First-principles data

tetragonal FeLaSi (space group P4/nmm, tetragonal), -3% equibiaxial strain in (100) by HSE06 → theoretical band gap 0.00 eV
tetragonal ordered GaAs0.4Sb0.6 (space group I-4m2, tetragonal) by HSE06 → theoretical band gap 0.77 eV
triclinic Al2As2Ga3InSb4 (space group P1, triclinic), +2% uniaxial deformation along [010], cell otherwise fixed by HSE12 → theoretical band gap 1.05 eV
tetragonal CaPdSn6 (space group P4/mmm, tetragonal) by PBEsol → theoretical band gap 0.00 eV
trigonal Bi2Se3 (space group P31c, trigonal) by TASK → theoretical band gap 1.56 eV [expt.: Bi2Se3 (trigonal layered, R-3m): band gap 0.2 eV (optical measurement)]
rhombohedral CdSSeZn (space group R3m, rhombohedral), shear strain of +2.25% between the [1-100] and [0001] directions by HSE06 → theoretical band gap 1.80 eV [expt.: Cd0.5Zn0.5S0.5Se0.5 (wurtzite, P63mc): band gap 2.45 eV (film, 300 K, optical transmission)]
rhombohedral Mn3Se2Sn2 (space group R-3m, rhombohedral), FM state by WC → theoretical band gap 0.00 eV
monoclinic B2In2N5Sc (space group Cm, monoclinic) by r2SCAN → theoretical band gap 1.69 eV
rhombohedral Ga2O6SnZn (space group R3, rhombohedral), uniaxial strain ε = +1% along [11-20] by LMBJ → theoretical band gap 3.87 eV
trigonal Hf3SSe5 (space group P31m, trigonal) by HSE06+D3(BJ) → theoretical band gap 1.27 eV
orthorhombic O8Ta3 (space group Pmma, orthorhombic), uniaxial strain ε = -0.75% along [010] by HSE06 → theoretical band gap 0.00 eV
A15 IrTi3, uniaxial strain ε = +2% along [001] by HSE06 → theoretical band gap 0.00 eV [expt.: unstrained IrTi3 (Pm-3n): band gap 0 eV (a metal, no gap)]
LaRuAuGa2 (space group P4/nmm) by HSE06 → theoretical band gap 0.00 eV
monoclinic C8H4Cl2N2 (space group C2/c, monoclinic), at 1 GPa by PBEsol0 → theoretical band gap 3.96 eV
trigonal Hf3PtSe8 (space group P-3m1, trigonal) by LDA → theoretical band gap 0.18 eV
monoclinic O8PSbSrZr (space group Cm, monoclinic) by HSE06 → theoretical band gap 4.84 eV